First-principles data

* PTeSbSe$_2$, sheet: HSE06 (remark: doubtful: the step to a band edge, which was taken from another method's bands, may not hold here) computed lowest direct bandgap 0.609 eV
* ScN (P63/mmc), started as NiAs type: r²SCANh computed lowest direct bandgap 1.037 eV [expt.: ScN (rock-salt, Fm-3m): smallest direct gap 2.1 eV]
* orthorhombic TiBaO$_3$ (Amm2), -1% (010) biaxial strain: GW (G0W0 from PBE) computed lowest direct bandgap 4.006 eV [expt.: unstrained TiBaO3 (tetragonal, P4mm): smallest direct gap 3.13 eV (single crystal, 298 K, from k^2 extrapolation, optical absorption edge)]
* Ba2ZrSnO6 (P4/mmm), at 8 GPa: r²SCANh computed lowest direct bandgap 5.749 eV [expt.: BaZr0.5Sn0.5O3 (alloy, Pm-3m) at ambient pressure: band gap 4.2 eV (UV-vis diffuse reflectance at room temperature)]
* GeSn5N8 (F-43m), +3% uniaxial strain along [001], other dimensions held: SCAN computed lowest direct bandgap 0.342 eV
* Ti$_2$La$_2$O$_7$ pyrochlore, +1% (110) biaxial strain: HSEsol computed lowest direct bandgap 4.305 eV [expt.: unstrained Ti2La2O7 (P21): optical gap 4.0 eV]
* alpha-quartz GeO$_2$: PBE0 computed lowest direct bandgap 6.165 eV [expt.: band gap 6.6 eV (hexagonal, quartz type)]
* wurtzite GaAs, -0.75% [0001] uniaxial strain: PBE (remark: doubtful: the gap is so narrow that the bands may be crossed or inverted) computed lowest direct bandgap 0.130 eV [expt.: unstrained GaAs (F-43m): band gap 1.43 eV (bulk)]